Computed values

At the PBEsol level, Bi substituting for Cu in L12 PdCu3 [Pm-3m] (1 in 24) shows a DOS within ~0.4 eV of EF of 0.304 states/eV per atom.
According to r²SCAN+D3(BJ), a (100) slab of orthorhombic TiNb2HfO8 [No. 35] (10.1-Å-thick slab) (remark: doubtful: it includes the strain energy of another functional's geometry) has an E_surf of 1.03 J m-2.
According to HSE12s, a (11-20) slab of trigonal Sn2Au2CaSr [No. 164] (9.6-Å-thick slab) has a computed Eg of 0.00 eV.
At the r²SCAN+D3(BJ) level, a neutral sulfur vacancy defect (site 2 of 5) in trigonal TaZr2Hf2S10 [No. 164] (supercell size: 45 atoms) shows a DOS within ~0.4 eV of EF of 0.184 states/eV per atom.
According to r2SCAN, a neutral Ir-on-Ni antisite in IrNiCu2Al4 [Cmm2] (32-atom cell, from the pure elements) has a ΔEf of -1.45 eV.
According to PBEsol+DMFT, chromium replacing beryllium in zinc-blende beryllium selenide [No. 216] (site fraction 1/27) has a maximum dynamically screened moment of a d shell in the paramagnetic state of 3.883 μ_B and a max. instantaneous d moment of 3.955 μ_B.
At the r2SCAN level, a (10-10) thin film of Au3Rh2Y3 (~12 Å thick, indexed on the ordered crystal's axes, outermost Rh replaced by Ru) shows a work function of 3.45 eV.
According to r2SCAN, tetragonal CuFeHf2 [No. 123] has a DOS within ~0.2 eV of EF of 0.747 states/eV per atom, an average band velocity magnitude at EF of 3.970 10⁵ m/s, a near-EF spin polarization of -13.39 %, a G_Hill of 48.29 GPa, an E_Hill of 129.8 GPa and a C11 of 210.0 GPa.
At the revTPSS level, beta-indium(II) selenide [No. 194] shows a computed largest spacing between adjacent energy levels near the Fermi level of 0.605 eV and a computed gap between the highest occupied and lowest unoccupied levels of 0.605 eV. Experimentally, it has a band gap of 1.34 eV (single crystal, 17 K, optical absorption edge).
According to HSE06, rhombohedral CoIr3 [No. 166] (remark: doubtful: it includes the strain energy of another functional's geometry) has a formation enthalpy of -0.03 eV atom⁻¹.
According to optPBE-vdW, a neutral niobium-on-gallium antisite in rhombohedral GaRu4Nb3 [No. 166] (32-atom supercell, referenced to the pure elements) (remark: doubtful: it includes the strain energy of another functional's geometry) has a ΔEf of 1.36 eV.
At the r2SCAN level, a neutral aluminum vacancy defect in monoclinic AlGaSSe2 [No. 9] (supercell size: 30 atoms) shows a cell spin magnetic moment of 1 μ_B and a max. atomic spin moment ms of 0.322 μ_B.